At the r²SCAN+rVV10 level, BaCl₆ScTl in P-31c shows a volume of 31.6 Å³/atom.

At the r²SCAN level, BaFe₂N₂ in Ibam shows a volume of 17.9 Å³/atom.

At the r²SCAN level, ZrPd12Al3 in P4/mmm shows a volume of 14.9 Å³/atom.

At the r²SCAN level, Mg₄ScY in C2/m shows a volume of 24.5 Å³/atom.

At the r²SCAN level, V4W5Mo in P4/mmm shows a volume of 14.7 Å³/atom.

According to r²SCAN+rVV10, C₁₀H₁₂Co₂N₂O₁₀ in P2₁/c has a volume of 9.8 Å³/atom.

At the r²SCAN+U level, Ac₃CoCu₂O₉ in P-3m1 shows a volume of 12.0 Å³/atom.

At the r²SCAN+U level, CuF₆Tl₃ in I4/mmm shows a volume of 16.6 Å³/atom.

At the r²SCAN level, Hf₂Rh₅Sc in Pbam shows a volume of 15.9 Å³/atom.

At the r²SCAN level, CIr₂Sr₃ in C2/c shows a volume of 24.5 Å³/atom.

According to r²SCAN+rVV10, Sr2AuP in Fm-3m has a volume of 26.0 Å³/atom.

According to r²SCAN, Ag₆O₇Si₂ in P2/c has a volume of 13.4 Å³/atom. In experiments on it, the volume is 13.57 Å³/atom (diffraction).

At the r²SCAN level, Al₈Sr in I4/mmm shows a volume of 19.1 Å³/atom.

According to r²SCAN+rVV10, LiPRa in Pnma has a volume of 27.4 Å³/atom.

According to r²SCAN, EuGe2-type CaSi2 in P-3m1 has a volume of 21.4 Å³/atom. When CaSi2 (P-3m1) is measured, the volume is 22.25 Å³/atom (diffraction).

At the r²SCAN+U+rVV10 level, CuI₄Ni in C2 shows a volume of 32.6 Å³/atom.